| Compound | Space group | System | Functional | Remark | Result | experiment |
|---|---|---|---|---|---|---|
| orthorhombic Sr2IrGa | Amm2 | - | r²SCAN | - | formation energy from the elements -0.5 eV per atom | - |
| trigonal CaMg4ZnN4 | P-31m | - | r²SCAN | - | K0 111 GPa | - |
| tetragonal HfOS (hafnium oxysulfide) | P4/nmm | - | a learned potential, on a structure that the potential relaxed and DFT didn't | - | V_MLIP (MLIP-relaxed geometry, not DFT-relaxed) 13.30 Å^3/atom; MLIP formation energy (MLIP-relaxed structure, no DFT relaxation) -2.856 eV per atom; machine-learned force field energy above the hull of competing phases (MLFF-optimised geometry, not optimised by DFT) 18 meV/atom | - |
| tetragonal PdSn2 | P4/mbm | - | r²SCAN | - | magnetization M 0.0 Bohr magnetons per atom | - |
| tetragonal MgZn2F6 | P42/mnm | (101) surface plane | r²SCAN | - | γ_surf 0.7 J/m2 | - |
| trigonal Sc3C2Cl | P-3m1 | - | r2SCAN+rVV10 | - | formation energy from the elements -1.2 eV per atom | - |
| cubic ordered Cd0.125Zn0.875Se | F-43m | (110) surface plane | r²SCAN | on the ZnSe side of (110), next to Se and Zn | H2 dissociation barrier relative to the adsorbed molecule at the r2SCAN level 1.33 eV; activation barrier Ea for dissociative adsorption of H2(g) calculated with the r2SCAN functional 1.28 eV; E_ads(dissociated H2, adjacent fragments, r2SCAN) 1.23 eV; transition-state (TS) energy for H2 splitting at the r2SCAN level 1.28 eV | - |
| cubic Zn4B6O13 | I-43m | - | HSE | - | calculated Eg^dir 5.63 eV; theoretical density 4.26 g/cm^3; E_compound − E_competing phases -31 meV/atom | band gap = 5.71 eV (UV cutoff edge in transmission) |